Computed values

## TiWGa₆ [No. 12]
PBE results
density of states N(E) averaged over approximately E_F ± 0.2 eV: 0.280 states/eV per atom

## Mg₃S₂Se [No. 119], neutral Mg self-interstitial (Mgᵢ), 30-atom cell, from the pure elements
MACE-MPA-0 (machine-learned potential) results
formation energy: 1.7 eV

## LiInS₂(112̄0) surface [No. 160], 7.5 Å film
MACE-MPA-0 (machine-learned potential) results
γ_surf: 0.3 J m⁻²

## SiO₂(010) surface [No. 33], 14.2 Å film
PBE results
computed E_g^dir: 3.749 eV
experiment: bulk SiO2 (P42/mnm): optical gap 8.75 eV (single crystal, 290 K, optical absorption threshold)

## AlSe [No. 12], two-dimensional (2D) nanosheet, 4 layers
PBE0@PBE results
ionization potential (IP): 5.6 eV

## TiWC₂(112̄0) surface [No. 166], 9.1 Å film
LDA results
workfunction: 4.5 eV

## CdZnSeTe [R3m]
PBE results
atomic volume: 30 Å^3/atom

## SnGeW₂O₁₀ [No. 6]
SevenNet-0 (machine-learned potential) results
G_H: 22.07 GPa
VRH Young's modulus: 47.60 GPa
highest phonon frequency at q = 0 for the cell used in the calculation: 922.5 cm^-1

## ZrNb₃ [No. 65]
PBEsol results
density of states N(E) averaged over approximately E_F ± 0.2 eV: 1.595 states/eV per atom
average Fermi velocity: 3.599 10⁵ m/s

## In₄TeSeS₂ [No. 156]
PBE+D3(BJ) results
lattice constant a: 4.036 angstrom
c-axis lattice parameter: 16.49 angstrom

## TaRuN [No. 129]
PBE results
density of states N(E) averaged over approximately E_F ± 0.4 eV: 0.690 states/eV per atom

## Hf₃Zr₄Sn [No. 25], neutral Zr-on-Hf antisite (Zr_Hf) (site 3 of 3), 32-atom cell
WC results
density of states N(E) averaged over approximately E_F ± 0.4 eV: 1.054 states/eV per atom